DFT results

Q: What does DFT-r2SCAN give for Ta8Lu7SbO32 (space group C2, #5)?
A: The net magnetization is 0.00 μB per atom.

Task: estimate the DFT-r2SCAN result for Cr3Ge (space group Pm-3n, #223).
Answer: maximum local magnetic moment 2.05 μB, spontaneous magnetization 0.00 T, Fermi-level spin polarization magnitude 0.00 % and lowest energy among non-FM spin configurations, referenced to FM -74 meV per magnetic atom

Task: estimate the QSGW with the vertex result for Ag2Se (space group Pnma).
Answer: quasiparticle band gap from QSGW including vertex corrections 0.20 eV and vertex-corrected QSGW direct band gap 0.34 eV
Measurements on Ag2Se (P212121) find a band gap of 0.2 eV (polycrystal) and a band gap of 0.07 eV (approximate).

Q: What does DFT-HSE06 give for tetradymite-type Bi2Te2Se?
A: The calculated direct gap E_g^dir is 0.71 eV.
In the lab, it shows a band gap of 0.3 eV (kawazulite, rhombohedral tetradymite-type, single crystal, 295 K, infrared reflectance with Kramers-Kronig analysis).

Q: What does DFT-r2SCAN give for Zn3W (space group Pm-3m, #221)?
A: The G is 94 GPa and the Young's modulus E is 237 GPa.

Q: What does DFT-r2SCAN give for ZnEr2Ge3 (space group Pnma, #62)?
A: The cell volume per atom is 20.2 A^3/atom.

Task: estimate the DFT-r2SCAN result for BiMoO4 (space group P2/c).
Answer: D_calc 7.85 g/cm³, E_hull (compound itself excluded from the hull) 77 meV/atom and cohesive energy (E_coh) 4.97 eV atom⁻¹

Q: What does DFT-r2SCAN give for the (100) face of PdSi15B8P8 (space group C2, #5)?
A: The γ_surf is 1.47 J/m2.

Q: What does DFT-r2SCAN give for delafossite AlAgO2 (space group R-3m, #166)?
A: The cell volume per atom is 11.0 A^3/atom.
As measured, AlAgO2 (P63/mmc) has a volume of 11.09 Å³/atom (diffraction).

Task: estimate the the study of doping limits (r²SCAN, against HSE06's band edges) result for Bi2NdO4Cl (space group P4/mmm, #123).
Answer: n-type doping limit below the CBM -0.47 eV and p-type Fermi-level pinning energy above the valence-band maximum 1.05 eV

Q: What does DFT-r2SCAN give for TaTiSi (space group P-62m, #189)?
A: The cell volume per atom is 15.6 A^3/atom.

Q: What does DFT-r2SCAN give for the (001) surface of Sr2V5O9 (space group P4/mmm)?
A: The γ_surf is 1.21 J/m2.

Q: What does DFT-PBEsol give for Sc9Al3O2 (space group P-3m1)?
A: The net magnetization is 0.00 μB per atom.

Q: What does HSE06 with spin-orbit coupling where it matters, averaged at 300 K, over all directions give for RuPS (space group P2_1/c, #14)?
A: The average hole effective mass (HSE06) is 0.81 m0.

Q: What does r²SCAN+rVV10 give for hexagonal InYO3 (space group P6_3cm, #185)?
A: The energy of the next band above the CBM at the same k-point, relative to the CBM is 1.11 eV, the smallest energy separation to the next band among states near the valence band maximum is 0.00 eV, the hole effective mass in the lightest direction is 1.49 m0, the hole effective mass in the heaviest direction is 3.69 m0, the depth of the highest opposite-spin valence state below the valence band maximum is 0.00 eV and the energy separation to the next band at the valence band maximum is 0.11 eV.

Q: What does the study of adsorption in HSE06 (starting from r²SCAN's structures) give for the (10-12) face of Ga3Nb2Hf3 (space group P6_3/mcm, #193)?
A: The CO adsorption energy (HSE06) is -3.495 eV.